r2SCAN0 predicts that La4310 (Cmce, orthorhombic) has a ΔE_f of -2.87 eV/atom.
When CsGdZnTe3 (Cmcm) is measured, the volume is 35.98 Å³/atom (153 K, diffraction). revPBE predicts that CsGdZnTe3 (Cmcm) has a volume per atom of 40.4 Å3/atom.
As measured, B4C (rhombohedral, R-3m) has a bulk modulus of 254 GPa (298 K). PBE0 predicts that boron carbide (Cm, monoclinic) has an incompressibility of 252 GPa.
When CuCl2 (C2/m) is measured, the ordered moment is 0.5 μB (monoclinic layered, for Cu, 2 K, neutron powder diffraction). r2SCAN+U+rVV10 predicts that tolbachite (CuCl2) (C2/m) has a spin magnetic moment μ_S on the copper atom of 0.58 Bohr magnetons.